DFT results

Task: estimate the PET-MAD-S 1.6 (machine-learned potential) result for yttrium scandium gallium nitride (YScGaN$_{3}$) (space group No. 12) (remark: without LO-TO splitting).
Answer: ω$_{max}$(Γ) 743 cm-1

Q: What does PET-OMAD-S (machine-learned potential) give for Cd2ZnSeTe2 (space group P3m1)?
A: The K$_{0}$ is 46 GPa.

Q: What does r²SCAN+rVV10 give for α-tin selenide (space group No. 62)?
A: The V/N is 27 Å3/atom.
When SnSe (Fm-3m) is measured, the volume is 27.27 Å³/atom (diffraction).

Task: estimate the PBEsol result for In2GaAlN4 (space group Pm).
Answer: computed band gap E$_{g}$ 0.9 eV

Task: estimate the PBE result for MnAs$_{2}$O$_{6}$ (space group No. 162) (under uniaxial strain of -2.4% in the [11$\bar{2}$0] direction) (remark: doubtful).
Answer: computed band gap E$_{g}$ 0.6 eV

Task: estimate the SevenNet-l3i5 (machine-learned potential) result for potassium tantalum niobium oxide (K$_{3}$Ta$_{2}$NbO$_{9}$) (space group No. 164).
Answer: formation energy per atom -2.6 eV per atom

Q: What does PBEsol give for Zr$_{3}$N$_{2}$O$_{3}$ (space group No. 36) (under biaxial strain of +0.75% in the (001) plane)?
A: The E(ε) − E(0) is 1.755 meV/atom and the ⟨σ$_{∥}$⟩ (tension positive) is 2.713 GPa.

Q: What does r²SCAN+D4 give for ordered AlSe$_{0.5}$S$_{0.5}$ (space group No. 187) (under biaxial strain of +1.5% in the (0001) plane)?
A: The m$_{e}$* is 0.72 m₀.